Calculated properties

According to r2SCAN meta-GGA, trigonal GaBNP (P3m1, trigonal) has a theoretical energy gap of 0.7 eV. At the r2SCAN meta-GGA level, tetragonal Ta₃W₃N₄ (P4mm, tetragonal) (+1.5% [001] uniaxial strain) shows a theoretical energy gap of 0.0 eV. At the revPBE level, an isolated sheet of PbI₂ shows a CBM depth below vacuum of 3.6 eV. According to SevenNet-l3i5 (machine-learned potential), Hf4ZrO10 (C2/m) (remark: without LO-TO splitting) has a highest optical phonon frequency at Γ of 637 cm⁻¹. According to DFT (PBEsol), cubic Li₃Pb (Fm3̄m, cubic) (in the unit cell of Li₃Ge) (remark: without LO-TO splitting) has a highest optical phonon frequency at Γ of 434 cm⁻¹. According to DFT (PBEsol), tetragonal PbTiO₃ (+1.6% [110] uniaxial strain) has a V/N of 13 Å³ per atom. In the lab, unstrained PbTiO3 (P4mm) shows a volume of 12.62 Å³/atom (298 K, diffraction). At the MACE-MPA-0+D3(BJ) (machine-learned potential) level, Sc2GeSiO7 (Cm) shows a Hill shear modulus of 59.00 GPa, an isotropic Young's modulus in the Voigt–Reuss–Hill (VRH) scheme of 156.2 GPa, a Hill-averaged Poisson ratio of 0.324, a polycrystalline longitudinal sound velocity of 7.757 km s⁻¹, a transverse sound velocity vt of the polycrystalline aggregate of 3.958 km s⁻¹ and an elastic-constant Debye temperature TD of 574.6 K. At the DFT (PBE) level, trigonal Mg₃SSeTe (P3m1, trigonal) (+1% [112̄0] uniaxial strain, lateral dimensions fixed) shows an effective mass of electrons of 0.21 m₀.